Simulation summary

Crystal & Space group & Case & measured & Method & Remark & Result \\
\hline
Co$_2$TiSi$_6$ & P-3m1 & (11-20) in-plane biaxial strain of -3%, no out-of-plane cell relaxation & - & PBEsol & - & density of electronic states g(E) within roughly 0.2 eV on either side of the Fermi level 0.346 states/eV per atom; total energy per atom referenced to zero strain 32.42 meV/atom; average in-plane stress (σ$_{xx}$ + σ$_{yy}$)/2 (tensile > 0) -12.91 GPa \\
NiAs-type magnesium telluride & P6$_3$/mmc & (0001) in-plane biaxial strain of +4.5%, no out-of-plane cell relaxation & - & PBEsol & - & harmonic average of the effective mass of holes over crystal directions 0.231 mₑ; total energy per atom referenced to zero strain 35.06 meV/atom; average in-plane stress (σ$_{xx}$ + σ$_{yy}$)/2 (tensile > 0) 4.414 GPa \\
Sn$_4$ReTa$_3$W$_4$ & Amm2 & - & - & HSE06 & - & calculated VBM–CBM gap 0.00 eV \\
Ni$_3$Pt$_4$VSi$_4$ & Pm & - & - & SevenNet-0 (machine-learned potential) & without LO-TO splitting & top zone-centre optical mode 404 cm-1 \\
CuCdGe2As4 & I-4 & +2.4% biaxial strain in the (001) plane, other dimensions held & - & PBEsol & - & total energy per atom referenced to zero strain 11.46 meV/atom; average in-plane stress (σ$_{xx}$ + σ$_{yy}$)/2 (tensile > 0) 3.148 GPa \\
PtLa$_2$ & R-3m & - & - & PBEsol+SOC & - & density of electronic states g(E) within roughly 0.2 eV on either side of the Fermi level 1.141 states/eV per atom; Fermi-surface average of v$_F$ 3.124 10⁵ m/s \\
SnCa$_2$Ba & Cmcm & - & - & r2SCAN & - & V/N 40.0 A^3/atom \\
C5H5BrClN & Pca21 & at 2 GPa & - & PET-OMat-S+D3(BJ) (machine-learned potential) & doubtful: it relaxed to a cell whose proportions differ from the given one's by over 8%; without LO-TO splitting & top zone-centre optical mode 3183 cm-1 \\
Bi$_4$BaO$_6$Br$_2$ & I4/mmm & - & - & HSE06+D3(BJ) & doubtful & calculated direct gap E$_g$,dir 1.007 eV \\
W$_5$NbTa$_2$ & Cmmm & - & - & SOGGA & - & V/N 16.2 A^3/atom \\
Rh$_2$MnZr & P4/mmm & - & - & PBEsol+DMFT & - & largest paramagnetic-state d-shell local moment at long times 3.909 μB; largest instantaneous d-electron local moment 4.015 μB \\
ScZr4TiGe4 & P4/m & - & - & HSE06 & - & single-crystal elastic constant C33 223.5 GPa; single-crystal elastic constant C44 110.9 GPa; Voigt-Reuss-Hill Poisson ratio ν$_{VRH}$ 0.242; aggregate compressional wave velocity V$_P$ 6.040 km s⁻¹; S-wave velocity of the polycrystalline material 3.526 km s⁻¹; elastic Debye temperature θ$_D$ 437.4 K \\
SnZnP$_{14}$ & Pnma & +3% uniaxial deformation along [010] & - & HSE06 & - & V/N 21.5 A^3/atom \\
NiIn5 & I4/mcm & - & - & MACE-MPA-0 (machine-learned potential) & - & elastic Debye temperature θ$_D$ 166.5 K \\
RuO$_4$ (ruthenium tetroxide) & C2/c & (001) in-plane biaxial strain of +2%, no out-of-plane cell relaxation & - & LDA & - & total energy per atom referenced to zero strain 1.790 meV/atom; average in-plane stress (σ$_{xx}$ + σ$_{yy}$)/2 (tensile > 0) 1.003 GPa \\
FeLa$_2$LiO$_6$ & R-3 & -1% isotropic strain within the (11-20) plane & - & r2SCAN+rVV10 & not the ground state & highest spin magnetic moment among all atomic sites 2.436 μB; total energy per atom referenced to zero strain 1.826 meV/atom; average in-plane stress (σ$_{xx}$ + σ$_{yy}$)/2 (tensile > 0) -2.753 GPa \\
cubic lead zirconate & Pm-3m & - & - & LDA & - & calculated VBM–CBM gap 2.37 eV \\
LiIBr2 & R-3m & - & - & PBEsol+D3 & doubtful: the gap is so narrow that the bands may be crossed or inverted & calculated VBM–CBM gap 0.10 eV \\
ordered PuAs$_{0.75}$P$_{0.25}$ & Pm-3m & - & - & MGGAC & - & density of electronic states g(E) within roughly 0.2 eV on either side of the Fermi level 1.218 states/eV per atom; spin polarization near the Fermi level 87.32 %; highest spin magnetic moment among all atomic sites 4.978 μB \\
Sn$_2$HgCdCu$_4$Te$_8$ & Amm2 & - & - & HSE06 & - & calculated direct gap E$_g$,dir 0.419 eV \\
Sb$_2$S$_3$ (antimony trisulfide) & R-3c & - & Sb2S3 (Pnma): smallest direct gap = 1.72 eV (single crystal, direct, optical absorption) & r2SCAN & doubtful: it relaxed to a cell whose proportions differ from the given one's by over 8% & calculated direct gap E$_g$,dir 1.233 eV \\
PbTi2SnO6 & Fm-3m & at 2 GPa & - & HSE06 & - & a-axis length 7.802 Å; theoretical density 7.240 g/cc; mean nearest-neighbour distance 2.112 Å; shortest O–X distance (X in the first shell) 1.950 Å; distance from oxygen to the furthest atom in its first coordination sphere 1.950 Å; ΔV/V$_0$ -1.000 % \\
C$_{10}$H$_{10}$Br$_2$N$_2$Pd & C2/m & -2% isotropic strain within the (100) plane & - & HSE06 & - & calculated direct gap E$_g$,dir 3.673 eV \\
CuCoRhF6 & P312 & - & - & PBEsol & - & energy at which optical absorption first reaches 10 per micrometre 0.759 eV; reflectance (589 nm) 22.59 %; 589 nm refractive index 0.773; extinction coefficient κ (λ = 589 nm) 0.923; 193 nm refractive index 2.351 \\
ZnCd$_2$Mg$_2$O$_5$ & Cm & - & - & PBEsol & doubtful & harmonic average of the effective mass of holes over crystal directions 0.624 mₑ \\
Fe2Co & I4/mmm & - & - & MEAM (force field) & - & V/N 11.6 A^3/atom \\
HfPbS$_3$ & R3m & - & HfPbS3 (Pnma): volume = 23.40 Å³/atom (diffraction) & r2SCAN & - & V/N 25.3 A^3/atom \\
C$_5$H$_{16}$N$_2$O$_{10}$P$_2$ & P-1 & under 0.5 GPa pressure & - & HSE06+D3(BJ) & - & calculated direct gap E$_g$,dir 5.745 eV \\
GaV$_4$Ge & P4/mmm & - & - & PBEsol & - & V/N 13.5 A^3/atom \\
BiInSb$_2$S$_3$Te$_3$ & Pm & - & - & rev-vdW-DF2 & - & energy at which optical absorption first reaches 10 per micrometre 1.007 eV; reflectance (589 nm) 59.83 %; 589 nm refractive index 4.310; extinction coefficient κ (λ = 589 nm) 3.837; 193 nm refractive index 1.394; extinction coefficient κ (λ = 193 nm) 1.501 \\
Bi$_2$SnZr$_6$ & P-62m & - & - & PBEsol & - & E$_f$ -0.44 eV/atom \\
InCo$_6$Ni & P4/mmm & lattice fixed to that of NiCo$_6$Al & - & r2SCAN & - & density of electronic states g(E) within roughly 0.2 eV on either side of the Fermi level 0.827 states/eV per atom; spin polarization near the Fermi level -70.80 %; highest spin magnetic moment among all atomic sites 1.986 μB; m$_L$ (most magnetic element) 0.071 μB \\